First-principles data

* IrRh2NiAl4 (space group Pmm2): SevenNet-l3i5 (machine-learned potential) shear modulus (VRH average) 44.21 GPa, VRH-averaged elastic modulus E 123.8 GPa, Poisson's ratio νH in the Hill approximation 0.400, longitudinal wave velocity of the polycrystalline aggregate 5.502 km/s, isotropic aggregate VS 2.250 km/s, Debye temperature from elastic wave velocities 319.1 K
* InGa3Te2Se2 (space group P3m1): PBE+D3(BJ) shear modulus (VRH average) 16.67 GPa, VRH-averaged elastic modulus E 41.70 GPa, C11 70.45 GPa, C12 20.29 GPa, C13 13.61 GPa, C33 33.47 GPa
* ordered Nb0.5Ta0.5Si2 (space group F222, no. 22): PET-OMat-S (machine-learned potential) shear modulus (VRH average) 124.5 GPa, VRH-averaged elastic modulus E 302.4 GPa
* Lu2Si2O7 (space group C2/m): DFT (PBEsol) shear modulus (VRH average) 66.02 GPa, VRH-averaged elastic modulus E 173.3 GPa, Poisson's ratio νH in the Hill approximation 0.312, longitudinal wave velocity of the polycrystalline aggregate 6.221 km/s, isotropic aggregate VS 3.249 km/s; vs expt.: Young's modulus 198 GPa (beta (type C), ceramic, 300 K, nanoindentation)
* FePd (space group P63/mmc, no. 194): MACE-MPA-0 (machine-learned potential) shear modulus (VRH average) 62.66 GPa, VRH-averaged elastic modulus E 166.8 GPa, C11 253.0 GPa, C12 142.6 GPa, C13 93.56 GPa, C33 316.2 GPa
* BaO2Pb (space group R-3m, no. 166): DFT (PBEsol) shear modulus (VRH average) 15.88 GPa, VRH-averaged elastic modulus E 42.70 GPa, C11 53.22 GPa, C12 23.98 GPa, C13 38.58 GPa, C33 166.4 GPa
* Ge5Si7 (space group P3m1, no. 156): DFT (PBE) shear modulus (VRH average) 56.31 GPa, VRH-averaged elastic modulus E 135.7 GPa, C11 161.9 GPa, C12 41.77 GPa, C13 24.52 GPa
* ordered AlP0.5As0.5 (space group P3m1, no. 156): PET-OMat-S+D3(BJ) (machine-learned potential) shear modulus (VRH average) 42.16 GPa, VRH-averaged elastic modulus E 107.6 GPa, C11 141.5 GPa, C12 58.02 GPa, C13 38.92 GPa, C33 164.4 GPa
* As4CsFe4Rb (space group Cmmm, no. 65): PET-OMat-S (machine-learned potential) shear modulus (VRH average) 20.34 GPa, VRH-averaged elastic modulus E 50.45 GPa
* BaO6Pb2Sr (space group Fm-3m, no. 225): DFT (PBEsol) (remark: doubtful) shear modulus (VRH average) 62.72 GPa, VRH-averaged elastic modulus E 160.2 GPa, C11 234.0 GPa, C12 62.35 GPa, C44 50.74 GPa, Poisson's ratio νH in the Hill approximation 0.277
* CGeSnTa (space group Pmm2, no. 25): PET-OMat-S (machine-learned potential) (remark: doubtful: it relaxed to a cell whose proportions differ from the given one's by over 8%) shear modulus (VRH average) 7.32 GPa, VRH-averaged elastic modulus E 21.20 GPa, Poisson's ratio νH in the Hill approximation 0.449, longitudinal wave velocity of the polycrystalline aggregate 3.152 km/s, isotropic aggregate VS 0.960 km/s, Debye temperature from elastic wave velocities 119.8 K
* Ge2Pb5Si5 (space group Pmm2, no. 25): PET-MAD-S 1.6 (machine-learned potential) shear modulus (VRH average) 21.70 GPa, VRH-averaged elastic modulus E 57.22 GPa, Poisson's ratio νH in the Hill approximation 0.319, longitudinal wave velocity of the polycrystalline aggregate 3.581 km/s, isotropic aggregate VS 1.848 km/s, Debye temperature from elastic wave velocities 201.0 K
* Co10IrNi (space group P3m1, no. 156): PET-OMat-S (machine-learned potential) shear modulus (VRH average) 99.43 GPa, VRH-averaged elastic modulus E 250.4 GPa, C11 326.1 GPa, C12 118.0 GPa, C13 84.08 GPa, C33 337.5 GPa
* O2Ta (space group Pa-3, no. 205), on the lattice of RuO2: MACE-MPA-0 (machine-learned potential) shear modulus (VRH average) 45.66 GPa, VRH-averaged elastic modulus E 132.2 GPa, C11 529.7 GPa, C12 375.1 GPa, C44 31.63 GPa, Poisson's ratio νH in the Hill approximation 0.448
* Cu3NiSb3As5 (space group Pm): PET-OMat-S (machine-learned potential) shear modulus (VRH average) 25.81 GPa, VRH-averaged elastic modulus E 70.29 GPa
* MnFe2CoNi8 (space group C2/m): SevenNet-0 (machine-learned potential) shear modulus (VRH average) 57.14 GPa, VRH-averaged elastic modulus E 154.6 GPa